Simulation summary

- CdZnSnO4 (Imma): DFT (PBEsol) volume per atom 12.8 Å^3/atom
- W3NbS4Te4 (Pm), +2.4% biaxial strain parallel to (010): PBE+D3(BJ) volume per atom 22.4 Å^3/atom
- 6H-BaTiO3, uniaxial strain ∥ [1-100]: +2%: PET-MAD-S 1.6 (machine-learned potential) volume per atom 13.3 Å^3/atom [experiment: unstrained BaTiO3 (P63/mmc): volume 13.21 Å³/atom (296 K, diffraction)]
- LaB6 (Pm-3m): LAK volume per atom 10.4 Å^3/atom [experiment: volume 10.26 Å³/atom (diffraction)]
- In2AlN2Sb (P3m1): DFT (PBEsol) volume per atom 18.0 Å^3/atom
- ordered Ge0.75Si1.25C (Pm), +2.4% biaxial strain parallel to (100): MACE-MPA-0 (machine-learned potential) (remark: doubtful: it relaxed to a cell whose proportions differ from the given one's by over 8%) volume per atom 14.0 Å^3/atom
- WMnP2Br2 (P-6m2): rev-vdW-DF2 volume per atom 23.4 Å^3/atom
- K2BaSi4 (Ima2): PET-OMat-S (machine-learned potential) volume per atom 31.1 Å^3/atom
- Bi3InSeTe5 (Cm): GFN1-xTB (tight binding) volume per atom 29.7 Å^3/atom
- simple cubic Sb, P = 1.5 GPa: DFT (r2SCAN) volume per atom 28.7 Å^3/atom [experiment: Sb (Pm-3m) at ambient pressure: volume 31.55 Å³/atom (diffraction)]
- 3R-AgAlO2: DFT (PBEsol) volume per atom 11.0 Å^3/atom [experiment: AgAlO2 (P63/mmc): volume 11.09 Å³/atom (diffraction)]
- SnGeSi (P-3m1), uniaxial strain ∥ [11-20]: -2.25%: GFN1-xTB (tight binding) volume per atom 25.7 Å^3/atom
- InAlO3 (R3c), -2% biaxial strain parallel to (0001): PET-OMat-S (machine-learned potential) volume per atom 10.3 Å^3/atom
- ordered HfTa0.5Nb0.5C2 (C2/m): DFT (PBE) volume per atom 11.8 Å^3/atom
- PbSrHfNbO6 (F-43m), -0.5% biaxial strain parallel to (001): MACE-MPA-0 (machine-learned potential) volume per atom 14.0 Å^3/atom
- KSnPBr2 (P-6m2): DFT (r2SCAN) volume per atom 32.0 Å^3/atom
- ZnSe (Fm-3m): SCAN volume per atom 18.7 Å^3/atom [experiment: ZnSe (F-43m): volume 22.55 Å³/atom (diffraction)]
- ordered W0.5Mo0.5Se2 (P-3m1), +1.5% biaxial strain parallel to (0001): GFN1-xTB (tight binding) volume per atom 19.8 Å^3/atom
- MnCu2O3 (Pmmn): PBE+U volume per atom 11.2 Å^3/atom
- SiO2 (P3121), +2.4% biaxial strain parallel to (0001): DFT (PBEsol) volume per atom 13.4 Å^3/atom [experiment: unstrained SiO2 (P3121): volume 12.62 Å³/atom (diffraction)]
- PdO2 (P42/mnm): vdW-DF volume per atom 11.6 Å^3/atom
- CoCu2 (Fm-3m): DFT (PBEsol) volume per atom 13.4 Å^3/atom
- rock-salt ZrN (Fm-3m): DFT-LDA volume per atom 11.5 Å^3/atom [experiment: volume 11.99 Å³/atom (diffraction)]
- Cd6S5Te (P3m1), -2.25% biaxial strain parallel to (0001): DFT (PBEsol) volume per atom 25.6 Å^3/atom